First-principles data

DFT-HSE06 run on Sr₃CdGa₈Se₁₆O₄₈ (P1, No. 1) finished: theoretical fundamental gap including spin–orbit effects = 5.22 eV, density ρ = 4.69 g/cm^3, signed distance to the hull of all other phases (positive above) = 4 meV/atom
DFT-r2SCAN run on Ti4MoGe3 (P6322) finished: density ρ = 6.61 g/cm^3, signed distance to the hull of all other phases (positive above) = -14 meV/atom, cohesion energy = 5.17 eV atom⁻¹, DOS at the Fermi level = 0.58 per eV per atom
DFT-r2SCAN run on MoHfC₂ (R3m, No. 160), native carbon interstitial (Cᵢ) finished: E_bind (single C interstitial) = -3.82 eV, change in cell volume induced by one extra carbon atom = 8.9 Å³, Δμ_tot of the cell upon incorporation of a single C atom = 0.00 μ_B
DFT-r2SCAN run on GaAu₃Sr₂ (Cm, No. 8), no spin finished: formation energy per atom = -0.75 eV atom⁻¹
r²SCAN+rVV10 run on hcp Gd finished: magnetic moment = 7.93 Bohr magnetons per atom [experiment: saturation moment per atom 7.63 μB (hcp)]
r²SCAN+U+rVV10 run on Mn₂Sb₃O₆Cl (P2/c, No. 13) finished: cell volume per atom = 16.6 Å³/atom [experiment: volume 16.91 Å³/atom (293 K, diffraction)]
r²SCAN+rVV10 run on Ti₇MgLa₁₀O₃₀ (P3, No. 143) finished: formation energy per atom = -3.69 eV atom⁻¹
DFT-r2SCAN run on Ag6Au3Cd2 (P-1), (02-1) surface finished: vacuum work function = 4.54 eV
r²SCAN+rVV10 run on Te2O5 (P21) finished: cell volume per atom = 13.8 Å³/atom [experiment: volume 13.85 Å³/atom (diffraction)]
the study of doping limits (r²SCAN+rVV10, against HSE06's band edges) run on SnGa₂CdAs₄ (I-42m, No. 121) finished: n-type doping limit below the conduction band minimum = -0.18 eV, lowest Fermi level attainable by p-type doping, referenced to the VBM = 0.15 eV, larger of the n-type and p-type doping limits = 0.15 eV
DFT-PBEsol run on lautite (CuAsS) finished: magnetic moment = 0.00 Bohr magnetons per atom
DFT-HSE06 run on Zn₂SrAs₂ (P-3m1, No. 164) finished: theoretical Eg^dir = 1.10 eV, theoretical fundamental gap including spin–orbit effects = 0.99 eV, density ρ = 5.40 g/cm^3, signed distance to the hull of all other phases (positive above) = -96 meV/atom